DFT results

With RPBE, we obtain for the PbSnTe2 (1 1 0) surface in P4/mmm, No. 123 (13.0 Å slab) an ionization potential of 4.16 eV. With HSE, we obtain for Sc2O3 in R-3c a calculated smallest direct gap of 6.227 eV. Experimentally, Sc2O3 (Ia-3) has a band gap of 6.3 eV. With GGA-PBEsol, we obtain for Ni substituting for Mn in MnZn in Pm-3m, No. 221 (doped with 25% nickel) a lattice constant a of 2.914 Å, a mean distance from the doped site to its 8 nearest neighbours of 2.523 Å and a change in volume per atom of -2.288 %. Calculations on PdTeSe in P3m1, No. 156 with optB88-vdW yield a density of states within about 0.4 eV of the Fermi level of 0.474 states/eV per atom. Calculations on a 2D sheet of InGaS2 in P-3m1, No. 164 (number of layers: 1) with PBE+D3(BJ) yield a hole mass (harmonic mean over directions) of 3.614 m_e. With GGA-PBE, we obtain for the VTaO4 (1 0 0) surface in Cmmm, No. 65 (9.9 Å slab) a density of states within about 0.2 eV of the Fermi level of 0.403 states/eV per atom, a spin polarisation near the Fermi level of 64.86 % and a largest spin moment on one atom of 2.204 μB. With optB88-vdW, we obtain for the W3Ni (1 1 1) surface in Pm-3m, No. 221 (4.5 Å slab) (remark: doubtful: it includes the strain energy of another functional's geometry) a surface energy of 2.90 J/m². With rev-vdW-DF2, we obtain for a neutral Te vacancy (next to 3 Nb) in MoNbTe4 in P-6m2 (24-atom cell) a mean outward shift of the defect site's first shell of neighbours of 0.254 Å and a largest shift of a host atom of 0.428 Å. With LDA, we obtain for the (11-20) surface of Be2Cd2HgTe5 in R3m (6.4 Å film) a surface energy of 0.31 J/m². Calculations on zinc-blende BeTe with PBE0@PBE yield a calculated widest gap near the Fermi level of 3.311 eV and a calculated gap between filled and empty levels of 3.311 eV. As measured, BeTe (F-43m) has a band gap of 2.8 eV (zinc blende, 300 K, indirect, optical reflection). With GGA-PBE, we obtain for the Mo3WSi8 (0 1 0) surface in Immm, No. 71 (7.9 Å slab) a work function of 4.44 eV. Calculations on neutral S on the Te site in In4TeSe2S in P3m1, No. 156 (supercell size: 32 atoms) with PBE+D3(BJ) yield a mean outward shift of the defect site's first shell of neighbours of -0.076 Å and a largest shift of a host atom of 0.076 Å. Calculations on the neutral P self-interstitial in InP in I-4m2, No. 119 (biaxial ε_∥ = -1.5% on (001), 32 atoms/cell) with optB88-vdW yield a calculated widest gap near the Fermi level of 0.415 eV and a calculated gap between filled and empty levels of 0.000 eV. When undoped InP (sphalerite, F-43m) is measured, the band gap is 1.35 eV (at Γ). Calculations on a neutral N-site vacancy (site 1 of 8) in SnGeSi4N8 in Pm, No. 6 (supercell size: 28 atoms) with GGA-PBEsol yield a mean outward shift of the defect site's first shell of neighbours of -0.097 Å and a largest shift of a host atom of 0.575 Å. Calculations on InAl2PAs2 in I-4m2, No. 119 with revTPSS (remark: doubtful) yield a mean electron mass of 0.33 electron masses. With LDA, we obtain for the MgTiB4 (11-20) surface in P6/mmm, No. 191 (4.5 Å slab) a work function of 4.77 eV. With SCAN, we obtain for the SnO2 (0001) surface in P3221, No. 154 (6.4 Å slab) an electron affinity of 6.68 eV. As measured, SnO2 (P42/mnm) has an electron affinity of 4.8 eV. Calculations on Mg4AsBrCl4 in Amm2 with GGA-PBEsol yield a shear modulus (Hill average) of 9.95 GPa, a Young's modulus (Hill average) of 27.06 GPa, a highest zone-centre vibration of the computed cell of 315.2 cm⁻¹, an energy of mixing from Mg4AsCl5 and Mg4AsBr5 in the P-62m structure of 0.818 meV/atom, a Poisson's ratio (Hill average) of 0.360 and a longitudinal speed of sound in a polycrystal of 4.195 km/s. Calculations on MnCoP in Pnma, No. 62 with GGA-PBEsol yield a lattice constant a of 5.773 Å, a lattice constant b of 3.413 Å, a lattice constant c of 6.596 Å, a density of 7.403 g/cm³, a mean distance to the nearest neighbour of 2.230 Å and a shortest distance between two atoms of 2.159 Å. When it is measured, a = 5.96, b = 3.49, c = 6.717 Å (diffraction, on the paper's own axes). With GGA-PBE, we obtain for GeSi4 in Cm, No. 8 a calculated widest gap near the Fermi level of 0.571 eV and a calculated gap between filled and empty levels of 0.571 eV. In experiments on Si0.8Ge0.2 (alloy, amorphous), the optical gap is 1.62 eV (film, hydrogenated (a-Si1-xGex:H), glow discharge). With PBE+D3(BJ), we obtain for P substituting for S in TaMoS2Se2 in P-6m2, No. 187 (1 out of 8) a density of states within about 0.4 eV of the Fermi level of 0.441 states/eV per atom. Calculations on B27-TiB with GGA-PBEsol yield a density of states within about 0.4 eV of the Fermi level of 0.532 states/eV per atom. With GFN1-xTB (tight binding), we obtain for Pb2TeSe in P4/mmm, No. 123 a shear modulus (Hill average) of 47.65 GPa, a Young's modulus (Hill average) of 122.8 GPa, an energy of mixing from PbSe and PbTe in the Fm-3m structure of 39.53 meV/atom and a Poisson's ratio (Hill average) of 0.288. With r²SCAN, we obtain for SnHf3O8 in P2, No. 3 a volume of 12.1 Å³ per atom. With CHGNet 0.3.0 (machine-learned potential), we obtain for bcc Ta a volume of 18.4 Å³ per atom. Experimentally, it has a volume of 18.01 Å³/atom (diffraction). Calculations on Ge2SiN4 in P21/m, No. 11 with GGA-PBEsol yield a lattice constant a of 7.884 Å, a lattice constant b of 3.024 Å, a lattice constant c of 7.916 Å, a density of 4.642 g/cm³, a mean distance to the nearest neighbour of 1.778 Å and a β of the conventional cell of 119.6 °. Calculations on Cs3KAg2Bi2 in Pm, No. 6 with GGA-PBE yield a density of 5.059 g/cm³, a mean distance to the nearest neighbour of 3.360 Å, a lattice constant a of 7.021 Å, a lattice constant b of 6.945 Å, a lattice constant c of 7.546 Å and a β of the conventional cell of 107.1 °. Calculations on the (0 0 1) face of galena (PbS) (9.0 Å slab) with GGA-PBE yield a calculated band gap of 1.01 eV. As measured, bulk PbS (galena, Fm-3m) has a band gap of 0.4 eV. Calculations on Sn substituting for Mo (site 2 of 2) in MoN in P63/mmc, No. 194 (1 out of 16) with GGA-PBE yield a lattice constant a of 2.869 Å, a lattice constant c of 11.62 Å, a mean distance from the doped site to its 6 nearest neighbours of 2.396 Å and a change in volume per atom of 2.477 %. Calculations on the cubic GaAs (1 1 0) surface (14.2 Å slab) with PBE+D3(BJ) yield an electron affinity of 4.17 eV. In the lab, it shows an electron affinity of 4.07 eV (single crystal, (110) face, photoelectric threshold minus gap). Calculations on the CsI3 (0 1 0) surface in Pnma, No. 62 (6.8 Å slab) with LDA (remark: doubtful: it includes the strain energy of another functional's geometry) yield a surface energy of 0.12 J/m². With PET-OMat-S (machine-learned potential), we obtain for PbSiGeC in I212121, No. 24 a transverse speed of sound in a polycrystal of 2.359 km/s and an elastic Debye temperature of 289.6 K.